First-principles data

According to r²SCAN, GaAl$_{3}$Hg$_{2}$Se$_{4}$ (Cm, monoclinic) has a bulk modulus of 20 GPa.

According to Hartree-Fock, the $\mathrm{Cu_{i}}^{×}$ defect in AgScP$_{2}$O$_{7}$ (C2, monoclinic) (33-atom simulation cell) (remark: doubtful: a missing or small moment may come from starting with too little spin, or none) has a net spin moment of the cell of 0.000 μB and a largest spin moment on one atom of 0.044 μB.

At the r²SCAN level, InGa3N3As (Cm) shows a shortest distance between two atoms of 1.978 Å.

According to r²SCAN, the (10$\bar{1}$0) facet of SnCdRb$_{2}$Cl$_{6}$ (R$\bar{3}$, rhombohedral) (film thickness 6.6 Å) has a calculated smallest direct gap of 2.998 eV.

At the HSE06+D3(BJ) level, the $\mathrm{Va_{Pt}}^{×}$ defect (site 2 of 2) in Pt$_{2}$TaS$_{3}$Se$_{3}$ (P3m1, trigonal) (36-atom supercell, elemental reference states) (remark: doubtful: it includes the strain energy of another functional's geometry) shows a defect formation energy of 4.0 eV.

According to vdW-DF-cx, InGaWO6 (P-421m) has a mean electron mass of 0.59 electron masses.

According to r²SCAN, AuPd$_{2}$Si$_{4}$ (R$\bar{3}$m, rhombohedral) has a volume of 16 Å³ per atom.

In experiments on PtSe2 (layered 1T, P-3m1), the band gap is 0.6 eV (few layers, 2 layers, scanning tunneling spectroscopy). At the r²SCAN level, a two-dimensional crystal of PtSe$_{2}$ (R$\bar{3}$m, rhombohedral) (2 layers thick) shows a calculated band gap of 1.0 eV.

At the r²SCAN level, the (10$\bar{1}$0) facet of Zr$_{2}$Hf (P6/mmm, hexagonal) (film thickness 8.6 Å) shows a surface energy of 2.1 J/m².

At the r²SCAN level, InNi$_{3}$RuSi$_{7}$ (P1, triclinic) (dopants on nearby sites) shows a density of states within about 0.4 eV of the Fermi level of 0.262 states/eV per atom.

At the r²SCAN level, the (110) surface of LiNi2Si (Fm-3m) (3.9 Å film) shows a calculated band gap of 0.0 eV.

According to r²SCAN, the $\mathrm{N_{i}}^{×}$ defect in InAu$_{3}$ (Pm$\bar{3}$m, cubic) (32-atom simulation cell) has a largest shift of a host atom of 0.328 Å.

According to r²SCAN, Pd substituting for Au in Y2Au (Pnma) (1 in 8) has a substitution energy of 0.3 eV.

At the LDA level, a neutral Rb interstitial in RbScTe2 (P63/mmc) (32-atom cell) (remark: doubtful) shows a net spin moment of the cell of 0.001 μB and a largest spin moment on one atom of 0.000 μB.

According to r²SCAN, BiNi$_{2}$SbO$_{8}$ (Imm2, orthorhombic) has an energy of formation of -1.1 eV per atom.

At the PET-MAD-S 1.6 (machine-learned potential) level, Al$_{2}$ZnAu$_{2}$ (Pmmn, orthorhombic) shows a shear modulus (Hill average) of 33.52 GPa, a Young's modulus (Hill average) of 90.99 GPa, a Poisson's ratio (Hill average) of 0.357, a longitudinal speed of sound in a polycrystal of 3.908 km/s, a transverse speed of sound in a polycrystal of 1.841 km/s and an elastic Debye temperature of 238.8 K.

According to PBEsol, Sn$_{2}$CuAu (P$\bar{3}$m1, trigonal) has a density of states within about 0.4 eV of the Fermi level of 0.323 states/eV per atom.

At the PBEsol level, the $\mathrm{Va_{Zr}}^{×}$ defect in ZrHf$_{2}$C$_{3}$ (P$\bar{3}$m1, trigonal) (36-atom simulation cell) shows a density of states within about 0.4 eV of the Fermi level of 0.298 states/eV per atom.

At the r²SCAN level, the (11$\bar{2}$0) facet of Ti$_{2}$MgC (P6$_{3}$/mmc, hexagonal) (film thickness 7.7 Å) shows a surface energy of 2.2 J/m².

According to HSE06+D3(BJ), the $\mathrm{S_{i}}^{×}$ defect in Pt$_{3}$S$_{2}$Se$_{2}$Te$_{2}$ (Cm, monoclinic) (36-atom simulation cell) has a density of states within about 0.4 eV of the Fermi level of 0.148 states/eV per atom.

At the HSE06 level, the (010) facet of HgSn$_{2}$Pb$_{2}$S$_{5}$ (Cm, monoclinic) (film thickness 6.2 Å) shows an electron affinity of 3.9 eV.

At the LDA level, the $\mathrm{Va_{Cr}}^{×}$ defect (site 2 of 3) in AlCr$_{7}$VTa$_{3}$ (P3m1, trigonal) (36-atom simulation cell) shows a density of states within about 0.4 eV of the Fermi level of 0.983 states/eV per atom.

At the r2SCAN+rVV10 level, the (11-20) surface of YScCu2O4 (P-3m1) (5.0 Å film) shows an electron affinity of 1.8 eV.

At the WC level, Al$_{2}$Ga$_{3}$PAs$_{4}$ (Cm, monoclinic) shows a mean electron mass of 0.08 electron masses.